DFT results

[r²SCAN+rVV10] ferric orthophosphate (FePO₄) [P1̄]: largest on-site spin moment = 3.971 Bohr magnetons; vs experiment: FePO4 (Pnma): ordered moment = 4.15 μB (for Fe, at 2 K, by neutron diffraction, on a powder)
[HSE06] K2MnHgCl6 [P-1], (110) surface, 10.8 Å film (remark: not the ground state): largest on-site spin moment = 4.558 Bohr magnetons
[PBEsol+D3(BJ)] Bi12S23I [Cm]: largest on-site spin moment = 0.502 Bohr magnetons
[WC] GaMnMg₂N₄ [Pmn2₁]: largest on-site spin moment = 1.661 Bohr magnetons
[r²SCAN] Li6Ta6O17N [P1]: largest on-site spin moment = 0.662 Bohr magnetons
[vdW-DF2] Rb2NiCl5 [I4mm], (100) surface, 7.0 Å film: largest on-site spin moment = 0.657 Bohr magnetons
[r²SCAN] Sn₄Ge₄AsO₁₅ [Imm2]: largest on-site spin moment = 0.456 Bohr magnetons
[r²SCAN] CuScRa₂O₄ [P4/mmm], Sn_Sc, substituted fraction x = 1/4: largest on-site spin moment = 0.022 Bohr magnetons
[r²SCAN+rVV10] chromium selenide bromide (CrSeBr), sheet: largest on-site spin moment = 3.033 Bohr magnetons
[HISS] manganese aluminum (MnAl) [Pm3̄m]: largest on-site spin moment = 3.920 Bohr magnetons; vs experiment: MnAl (τ, P4/mmm): ordered moment = 1.94 μB (for Mn)
[LDA] Cu2As2O7 [C2/c] (remark: not the ground state): largest on-site spin moment = 0.000 Bohr magnetons
[optB88-vdW] CrCoTe2Br2 [P-1]: largest on-site spin moment = 3.081 Bohr magnetons
[HSE12] Ba2PoMnO6 [Fm-3m], (110) surface, 11.6 Å film (remark: not the ground state): largest on-site spin moment = 2.881 Bohr magnetons
[M05] UCs₂S₄ [I4/mmm], Nb_U, substituted fraction x = 1/5: largest on-site spin moment = 0.102 Bohr magnetons
[PBEsol] InZnMoF₆ [P312], (112̄0) face, film thickness 5.5 Å: largest on-site spin moment = 1.738 Bohr magnetons
[HSE06] PtNiLa₂O₆ [P2₁/c], (010) face, film thickness 5.7 Å: largest on-site spin moment = 0.872 Bohr magnetons
[N12] NiGa2O4 [Imma] (remark: not the ground state): largest on-site spin moment = 1.502 Bohr magnetons
[HSE06] CrBaS₂ [P4/nmm], (100) face, film thickness 11.4 Å: largest on-site spin moment = 3.592 Bohr magnetons
[TASK] Au₂Cs₃I [P4/mmm], Zn_Au, dopant: Zn, 12.5%: largest on-site spin moment = 0.062 Bohr magnetons
[PBEsol] VNbTa₂N₄ [P6̄m2], (112̄0) face, film thickness 5.8 Å: largest on-site spin moment = 0.607 Bohr magnetons
[r²SCAN+D3(BJ)] V2Pt3S3Se7 [Cm]: largest on-site spin moment = 1.258 Bohr magnetons
[HSE06] NbFePb₂O₆ [Fm3̄m]: largest on-site spin moment = 4.239 Bohr magnetons; vs experiment: PbFe0.5Nb0.5O3 (alloy, rhombohedral perovskite, R3): ordered moment = 0.8 μB (polycrystal, for Fe, 77 K, neutron diffraction)
[r²SCAN] VInBaF₆ [P3m1]: largest on-site spin moment = 1.635 Bohr magnetons
[PBEsol] LaCoPO [P4/nmm], (100) surface, 3.9 Å film: largest on-site spin moment = 0.000 Bohr magnetons